{"formula": "Si4TaTi3", "sg": "Pmmm", "case": "+2% axial strain in the [001] direction", "xc": "DFT-PBEsol", "DOS within ~0.2 eV of EF [states/eV per atom]": 0.544, "strain-induced change in total energy [meV per atom]": 2.387, "σ (uniaxial, tension positive) [GPa]": 3.122}
{"formula": "GeSi2", "sg": "P3m1", "xc": "DFT-HSE06", "calculated E_gap [eV]": 1.33}
{"formula": "HgBr", "sg": "I4/mmm", "case": "+3.38% shear strain between [110] and [001]", "xc": "DFT (LDA)", "calculated E_gap [eV]": 1.71}
{"formula": "C54-titanium disilicide", "case": "+1.5% axial strain in the [100] direction", "xc": "DFT-r2SCAN", "DOS within ~0.2 eV of EF [states/eV per atom]": 0.346}
{"formula": "YGaO3", "sg": "I4/mcm", "xc": "DFT-PBEsol", "electron band mass [mₑ]": 0.80}
{"formula": "AlTe8V4", "sg": "F-43m", "case": "in the Nb4AlTe8 lattice", "xc": "optB88-vdW", "remark": "doubtful", "DOS within ~0.4 eV of EF [states/eV per atom]": 0.432, "spin polarisation of the electronic states near the Fermi level [%]": 80.34}
{"formula": "half-Heusler yttrium platinum antimonide", "case": "(001) plane strained biaxially by +1%", "measured": "unstrained YPtSb (F-43m): volume 23.05 Å³/atom (diffraction)", "xc": "PET-OMat-S (machine-learned potential)", "volume per atom [Å³ per atom]": 24.4}
{"formula": "Sc2Y2AlN5", "sg": "R3m", "case": "at 5 GPa", "xc": "PET-OMat-S+D3(BJ) (machine-learned potential)", "volume per atom [Å³ per atom]": 11.6}